WVO4 [No. 14], FM spin arrangement by vdW-DF-cx (remark: doubtful) -> V/N 10.5 Å³/atom
Sn2Sb2Te5 [P1] by PBEsol -> V/N 32.3 Å³/atom
NbWN2I2 [No. 8] by PBE+D3(BJ) -> V/N 18.1 Å³/atom
ZrGeO4 [No. 119], (110)-plane biaxial strain: +1.5% by PBEsol+D3(BJ)-ATM -> V/N 12.5 Å³/atom; vs experimental value: unstrained ZrGeO4 (I41/a): volume 10.41 Å³/atom (diffraction)
ordered CuCoP0.5As0.5 [No. 99] by PBEsol -> V/N 11.8 Å³/atom
CoAgAl [P3m1], +2.4% biaxial strain in the (0001) plane by PBE -> V/N 15.0 Å³/atom
Sn7PbO8 [No. 8] by rev-vdW-DF2 -> V/N 18.1 Å³/atom
Mn2CoNi [Fm-3m], at 6 GPa by PBEsol -> V/N 11.2 Å³/atom
CuSbS2 [No. 62] by PET-MAD-S 1.6 (machine-learned potential) -> V/N 20.9 Å³/atom; vs experimental value: volume 20.70 Å³/atom (diffraction)
rhombohedral Ni3S2, under uniaxial strain of -2.4% in the [11-20] direction by PET-OMAD-S (machine-learned potential) -> V/N 12.7 Å³/atom; vs experimental value: unstrained Ni3S2 (R32): volume 13.60 Å³/atom (diffraction)
AlB3N4 [C2/m], -1% biaxial strain in the (001) plane by r2SCAN+rVV10 (remark: doubtful: the cell may not be fully relaxed) -> V/N 8.8 Å³/atom
In4Al2As5Sb [No. 1] by PBEsol (remark: doubtful: it relaxed to a cell whose proportions differ from the given one's by over 8%) -> V/N 27.4 Å³/atom